Computed values

crystal & symmetry & system & method & remark & result & expt. \\
\hline
(001)-oriented tetragonal SrTiO$_3$ with a clean TiO$_2$-terminated surface & - & etch step CF3I(g) → CF3 (on 1 O and 1 Ti) + I (on 1 Ti) (CF3I breaking its C-I bond), 1.21 nm² cell & RPBE//r²SCAN+rVV10 & not checked against measurements & adsorption energy before reaction (negative if bound) 0.24 eV; reaction energy (from the separated reactants to the product) -1.45 eV & - \\
SiH2Cl2 adsorbed on bare Rh(111) & - & coverage 1.01 per nm², reacted: split into SiCl2 (on Rh) and 2 × H (on Rh), 2 Si-H bonds opened & rev-vdW-DF2 & - & shortest bond from adsorbate Si to surface Rh 2.28 Å & - \\
bare Ir(111) surface & - & surface Ir atom (bonded to 9 Ir, and to C and Mg of the adsorbate; 0.1 Å above the adsorbate-free surface's top heavy atom) beside intact adsorbed MgCp2, coverage 0.98 per nm² & r²SCAN ΔSCF on r²SCAN+rVV10 geometries & its lab check passed, but had no case like this; partly dissociated, with a bond stretched by over 18% & core-level Ir 4f7/2 binding energy (from the Fermi level, calibrated to one measured line) 60.53 eV; core-level Ir 4f7/2 binding-energy shift (relative to the substrate's own line) -0.28 eV; initial-state part of the Ir 4f7/2 shift (relative to the substrate's own line) -0.38 eV; final-state (screening) part of the Ir 4f7/2 shift (relative to the substrate's own line) 0.10 eV & - \\
bare Ru(0001) versus amorphous SiO2 with 4.1 OH per nm² & - & initial uptake of RuO4 after the inhibitor acetic acid (100 Pa; a layer with a one-molecule gap in each cell wherever it stays), precursor at 10 Pa & transition-state theory on rev-vdW-DF2//r²SCAN+rVV10 (no better than guessing on published processes) & this method missed its lab check on sticking probabilities; first steps on ideal surfaces, not a film's selectivity; one patch of a glass that a learned potential made; the slab has a lower form; this approach missed its lab check on selectivity; uptake on Ru(0001) is rough & log10 of the uptake rate on Ru(0001) over that on SiO2 (150 °C) 14.9 & - \\
zinc-blende InP & F-43m & Te on P's site & r²SCAN+rVV10 with HSE06 band edges + a hydrogenic model with r²SCAN's band mass & this method missed its lab check & transition level above valence band (+1/0) 1.41 eV; transition level below conduction band (+1/0) 0.01 eV & InP (F-43m): defect level below the conduction band = 7 meV, or 0.007 eV (for Te, donor) \\
amorphous Al2O3 with 7.2 OH per nm² & - & surface O atom (bonded to H, and to C of the adsorbate; 0.2 Å below the adsorbate-free surface's top heavy atom) beside reacted CF2 (turned into CH2F2O (with H2O from the slab, with no bond to the surface)), coverage 0.90 per nm² & r²SCAN ΔSCF on r²SCAN+rVV10 geometries & its lab check passed, but had no case like this; one small patch, and a learned potential made the glass; the surface is metastable, as it has a lower form; other products may be lower & core-level O 1s binding energy (from the vacuum level of the adsorbate-free surface, calibrated to one measured line) 540.55 eV; core-level O 1s binding-energy shift (relative to the substrate's own line) 4.52 eV; initial-state part of the O 1s shift (relative to the substrate's own line) 3.19 eV; final-state (screening) part of the O 1s shift (relative to the substrate's own line) 1.33 eV & - \\
amorphous In-Zn oxide (In:Zn = 1:3) & - & Zn atom (bonded to 4 O; 2.82 Å from the defect) at an O vacancy holding two H (charge +2; as one H on metal and a hydroxyl; the missing O was bonded to 2 In and 2 Zn; nearest metals Zn at 1.8 Å, Zn at 2.3 Å, In at 2.5 Å, In at 2.6 Å and Zn at 2.8 Å) & r2SCAN & such values missed their lab check; a learned potential made the glass; the sign means little, as η is near 1 & quadrupole coupling C_Q of ⁶⁷Zn -21.7 MHz; field-gradient asymmetry η 1 & - \\
gas-phase dissociation GaMeCl2⁻ → GaMeCl + Cl⁻ & - & - & ωB97M-V//ωB97X-D3(BJ) & not checked against measurements & dissociation energy at 0 K 1.92 eV & - \\
Si$_{0.5}$Ge$_{0.5}$(100)-(2×1):H with one H per dimer atom & - & reacted acetylacetone (enol) (turned into C5H9O2 (with H from the slab, on Si)), coverage 0.82 per nm² & r²SCAN on r²SCAN+rVV10 geometries & one random arrangement of the alloy; other products may be lower & shift of the vacuum level by the adsorbate (relative to the adsorbate-free surface) 0.06 eV & - \\
SrTiO$_3$ (perovskite, 4 f.u. cell, 1 Zr in place of Ti) & - & (111) film at -2% biaxial strain, space group P1, pseudocubic axes a ≤ b ≤ c & LDA & not checked against measurements; for one orientation of the dopants; the cell is polar, so this may be a frozen ferroelectric's response; omits the quantum motion that keeps real SrTiO3 non-polar; includes local shifts around the defects & ionic polarization from formal charges 6.1 μC/cm² & - \\
monoclinic Mo$_8$O$_{23}$ & #13 & - & rev-vdW-DF2 & - & volume 14.3 Å³/atom & volume = 14.21 Å³/atom (diffraction) \\
SnS$_2$ on GaSe (antiparallel heterobilayer, AbbA AcB stacking) & - & sites lettered from the bottom, anions in capitals, strained to a common lattice & optB86b-vdW & not checked against measurements & electrostatic potential step (vacuum above minus below) -33.7 mV & - \\
gas-phase reaction Ta(NEt)(OiPr)3 → Ta(NEt)(OH)(OiPr)2 + propene & - & - & ωB97M(2)//PBE0-D3(BJ) & not checked against measurements & activation enthalpy at 298 K (one step) 255.4 kJ/mol & - \\
self-supporting (001)-cut sheet of tetragonal anatase (I41/amd) TiO$_2$ made up of 6 layers of cations & - & 2×2 cell, with 3 NH3 taken up on each face per 57 Å² cell & r²SCAN+rVV10 & not checked against measurements; sensitive to the arrangement of H & mean bond length of NH2 bound to 1 cation (at the face with the lower vacuum level) 1.99 Å; mean Bader charge of NH2 bound to 1 cation (at the face with the lower vacuum level) -0.55 e; mean bond length of NH3 bound to 1 cation (at the face with the lower vacuum level) 2.26 Å; mean Bader charge of NH3 bound to 1 cation (at the face with the lower vacuum level) 0.06 e; mean bond length of O bound to 2 cations (at the face with the lower vacuum level) 1.90 Å; mean Bader charge of O bound to 2 cations (at the face with the lower vacuum level) -1.12 e & - \\
monoclinic HfO$_2$ & - & $\mathrm{V_{O}}$-$\mathrm{Nb_{Hf}}$ complex, on the O site with 3 Hf neighbours at a mean 2.08 Å, net spin 1 μB at charge -2 and 2 μB at charge -3, in a metastable form at charge -2 & DD-r²SCAN & a lower electronic state was found; the spin is unsure; such barriers missed their lab check, and real ones can be far lower & classical capture barrier from the configuration-coordinate curves (electron capture at charge -2) 0.00 eV; Marcus capture barrier (electron capture at charge -2) 0.00 eV & - \\
the gas-phase dissociative electron attachment e⁻ + SbEt3 → SbEt2 + C2H5⁻ & - & - & B2GP-PLYP-D3(BJ)//ωB97X-D3(BJ) & not checked against measurements & thermochemical threshold energy at 0 K 2.67 eV & - \\